{"compound": "Cu2ZnSiS4", "space_group": "Pc", "system": "-1.5% biaxial strain in the (001) plane", "method": "DFT-r2SCAN", "lattice parameter a [Å]": 6.020, "length of lattice vector b [Å]": 6.273, "c-axis length [Å]": 9.591, "density [g/cm^3]": 4.106, "mean nearest-neighbor separation [Å]": 2.190, "smallest first-neighbour distance of silicon [Å]": 2.134, "expt.": "Cu2ZnSiS4 (Pc): a = 6.134 Å (synchrotron powder X-ray diffraction, on the paper's own axes); unstrained Cu2ZnSiS4 (α, orthorhombic): density = 3.94 g/cm³ (experimental density)"}
{"compound": "Sr6ZrO8", "space_group": "Fm-3m", "method": "DFT-r2SCAN", "lattice parameter a [Å]": 10.14, "density [g/cm^3]": 4.738, "mean nearest-neighbor separation [Å]": 2.352, "average distance from Sr to its 6 nearest neighbors [Å]": 2.557}
{"compound": "CsC2O2", "space_group": "C2/m, No. 12", "system": "-2.4% uniaxial deformation along [010]", "method": "DFT-r2SCAN", "lattice parameter a [Å]": 11.13, "length of lattice vector b [Å]": 6.850, "c-axis length [Å]": 4.937, "density [g/cm^3]": 3.336, "mean nearest-neighbor separation [Å]": 1.609, "smallest first-neighbour distance of cesium [Å]": 3.044, "expt.": "CsC2O2 (C2/m): a = 11.177, b = 7.045, c = 4.742 Å (295 K, X-ray powder diffraction, on the paper's own axes)"}
{"compound": "TaVGa", "space_group": "Imma", "method": "DFT-r2SCAN", "lattice parameter a [Å]": 4.945, "length of lattice vector b [Å]": 5.049, "c-axis length [Å]": 7.254, "density [g/cm^3]": 11.06, "mean nearest-neighbor separation [Å]": 2.639, "smallest first-neighbour distance of vanadium [Å]": 2.472}